Simulation summary

| crystal | space group | system | observed | theory | volume [Å³/atom] |
|---|---|---|---|---|---|
| MgGaAlSe4 | I-4 | at 1 GPa | - | DFT-PBEsol | 24.3 |
| triclinic MgCdHg3ZnTe6 | #1 | +1.2% uniaxial deformation along [010] | - | DFT-r2SCAN | 34.1 |
| monoclinic SnGe2O6 | #5 | - | - | rSCAN | 14.7 |
| TaNb3P4 | C2 | -1% uniaxial strain along [100] | - | DFT (LDA) | 15.2 |
| orthorhombic Ca2PtZn | #38 | +0.8% uniaxial deformation along [010] | - | PET-MAD-S 1.6 (machine-learned potential) | 24.4 |
| B1 ZrC | - | - | volume = 12.98 Å³/atom (298 K, diffraction) | RPBE | 13.2 |
| trigonal ordered InSe0.75S0.25 | #156 | - | - | PBE+D3 | 29.3 |
| trigonal ordered In0.5Al0.5As0.5Sb0.5 | #156 | - | - | PET-OMat-S+D3(BJ) (machine-learned potential) | 28.6 |
| SiO2 | P1 | -1% biaxial strain in the (001) plane | unstrained SiO2 (P1): volume = 14.74 Å³/atom (diffraction) | DFT-PBEsol | 17.1 |
| tetragonal BaLiAgGeSe4 | #82 | +3% uniaxial deformation along [001] | - | WC | 26.2 |
| zinc-blende GaP | - | -2% biaxial strain parallel to (001) | unstrained GaP (F-43m): volume = 20.24 Å³/atom (diffraction) | DFT-PBE | 20.3 |
| rhombohedral Mg6CuO7 | #166 | - | - | DFT-PBEsol | 9.4 |
| monoclinic Y2Sc3N5 | #12 | - | - | DFT-PBEsol | 12.4 |
| Ta2O5 | Cmmm | started as Cmmm | Ta2O5 (Pmmm): volume = 12.73 Å³/atom (diffraction) | DFT-PBE | 14.2 |
| cubic LaPd3B | #221 | external pressure of 4 GPa | LaPd3B (Pm-3m) at ambient pressure: volume = 15.13 Å³/atom (diffraction) | DFT-PBEsol | 16.0 |
| tetragonal ordered Sn0.75Si0.25 | #115 | +1.6% uniaxial deformation along [110] | - | MS2 | 31.0 |